First-principles data

crystal & symmetry & case & functional & atomic volume [Å³/atom] & experiment \\
\hline
ZrVCu6 & Pmm2 & - & MACE-MPA-0 (machine-learned potential) & 13.6 & - \\
YCo2Si2 & I4/mmm & - & PET-OMat-S (machine-learned potential) & 14.6 & - \\
HfMoN2 & P-6m2 & - & PET-OMAD-S (machine-learned potential) & 12.4 & - \\
Ag3Cu2NiSn2 & Pm & +4.5% (001) biaxial strain & PBEsol & 16.6 & - \\
TiGe & F-43m & - & SevenNet-0 (machine-learned potential) & 24.8 & - \\
GeZrN2 & P-6m2 & - & r2SCAN+SOC & 12.8 & - \\
HfWTi2O8 & Pm & - & PBEsol & 11.1 & - \\
beta-copper(I) chloride & - & - & PW91 & 19.9 & volume 21.25 Å³/atom (diffraction) \\